YIn2N3 (space group P-3m1)
functional: WC
elastic constant C13: 94.86 GPa
elastic constant C33: 313.6 GPa
elastic constant C44: 85.08 GPa
ν_VRH: 0.262
longitudinal wave speed cL in a polycrystal: 6.359 km s⁻¹
transverse wave speed cT in a polycrystalline solid: 3.610 km s⁻¹

CdF2 (space group P4_2/mnm)
functional: DFT-r2SCAN
εs: 7
lab value: CdF2 (Fm-3m): static permittivity = 8.33 (300 K, at 0.1-10 MHz)

Sr2BiNbO6 (space group P4/mmm)
functional: DFT-PBEsol
formation energy from the elements: -2.3 eV/atom

WNiCuAl (space group P4mm)
functional: PET-OMat-S (machine-learned potential)
VRH shear modulus G: 83.11 GPa
Young's modulus E in the Hill approximation: 216.7 GPa
elastic constant C11: 277.1 GPa
elastic constant C12: 140.4 GPa
elastic constant C13: 156.1 GPa
elastic constant C33: 208.4 GPa

Pb4Zr2Sb2O13 (space group Imm2), -3.6% uniaxial strain along [100]
functional: DFT-PBEsol
remark: doubtful
hole eff. mass (directional harmonic avg.): 1.036 m_e

Sc3P2 (space group P4/m), -0.5% biaxial strain in the (001) plane
functional: SevenNet-l3i5 (machine-learned potential)
mean atomic volume: 19 Å³ per atom

SnNbGe2 (space group P-4m2)
functional: DFT (LDA)
DOS within ~0.2 eV of EF: 0.763 states/eV per atom
mean Fermi speed: 3.518 10⁵ m/s

LaYAl2O6 (space group P4/mmm), at 20 GPa
functional: DFT (LDA)
calculated minimum direct band gap: 3.499 eV

LaOF (space group F-43m)
functional: DFT-PBEsol
calculated minimum direct band gap: 4.819 eV

ZrPtS4 (space group C2/m)
functional: rVV10
wavenumber of the lowest-lying optical phonon at the Brillouin zone centre (negative if imaginary): -110.4 cm-1

GaAlPSb (space group Pmm2)
functional: DFT-PBE
K0: 61 GPa

diamond (C)
functional: AIREBO (force field)
remark: doubtful: it includes the strain energy of another functional's geometry
total-energy difference E − E_R-3m: -3.81 meV/atom

SiP2O7 (space group P6_3/m)
functional: DFT-PBEsol
hole eff. mass (directional harmonic avg.): 1.862 m_e

ZrSi3O8 (space group Immm)
functional: DFT (LDA)
remark: doubtful: it includes the strain energy of another functional's geometry
formation energy from the elements: -3.1 eV/atom

dhcp Pd (space group P6_3/mmc)
functional: DFT-PBE
mean atomic volume: 15 Å³ per atom
lab value: Pd (Fm-3m): volume = 14.71 Å³/atom (diffraction)

PdMn (space group Pm-3m), at 10 GPa
functional: DFT-PBEsol
remark: without LO-TO splitting
top zone-centre optical mode: 236 cm-1

LiNbO2 (space group P6_3/mmc)
functional: DFT-PBE
remark: without LO-TO splitting
top zone-centre optical mode: 686 cm-1

Ta5Ge3 (space group I4/mcm), +0.5% biaxial strain in the (001) plane
functional: DFT-PBEsol
calculated energy gap: 0.0 eV
lab value: unstrained Ta5Ge3 (α, I4/mcm): band gap = 0 eV (metallic, no gap)

SrTiO3 (space group P4mm)
functional: DFT (LDA)
total-energy difference E − E_Pm-3m: 0.09 meV/atom

CuAu-type NaBi, at 1 GPa
functional: DFT-r2SCAN
DOS within ~0.2 eV of EF: 0.329 states/eV per atom
mean Fermi speed: 11.69 10⁵ m/s

PtSTe (space group P-6m2)
functional: PBE+D3(BJ)
mean atomic volume: 20 Å³ per atom

SnF2 (space group P4_12_12), -0.8% uniaxial strain along [100]
functional: DFT-HSE06
calculated energy gap: 4.3 eV

ReSeTe (space group P-6m2)
functional: DFT-PBE
remark: doubtful: it includes the strain energy of another functional's geometry
formation energy from the elements: 0.1 eV/atom

anti-Ruddlesden-Popper Sr4Sb2O (space group I4/mmm)
functional: DFT-PBEsol
mean atomic volume: 30 Å³ per atom

Ba2SnTiO6 (space group Amm2), -0.5% biaxial strain in the (001) plane
functional: DFT-PBEsol
mean atomic volume: 13 Å³ per atom

Fe3TlTe3 (space group P6_3/m), +2% uniaxial strain along [0001]
functional: PET-OMat-S (machine-learned potential)
elastic strain energy: 1.363 meV/atom
longitudinal stress in uniaxial tension (+) or compression (−): 0.925 GPa

NiAuRuAl (space group Pmmm), at 9 GPa
functional: DFT-PBEsol
unit cell dimension a: 3.947 Å
b lattice parameter: 3.194 Å
c-axis length: 4.089 Å
density: 12.36 g/cm³
average distance from each atom to its closest neighbor: 2.539 Å
⟨dNN⟩ (Ni site, 12-fold coordination): 2.658 Å

RbN3 (space group P4/mmm)
functional: DFT-PBEsol
hole eff. mass (directional harmonic avg.): 2.077 m_e
VRH shear modulus G: 6.04 GPa
Young's modulus E in the Hill approximation: 16.51 GPa
elastic constant C11: 33.71 GPa
elastic constant C12: 7.10 GPa

PtNiGeSi (space group Pmn2_1)
functional: SevenNet-l3i5 (machine-learned potential)
remark: without LO-TO splitting
top zone-centre optical mode: 321 cm-1

Ca2TiGeN4 (space group I-4), -2% biaxial strain in the (001) plane
functional: DFT-PBEsol
conduction-band effective mass: 0.97 m_e

CuGe2HfO5 (space group P3m1)
functional: DFT-PBE
calculated energy gap: 0.0 eV

WMoN2 (space group C2/m), -0.5% uniaxial strain along [010]
functional: MACE-MPA-0 (machine-learned potential)
mean atomic volume: 10 Å³ per atom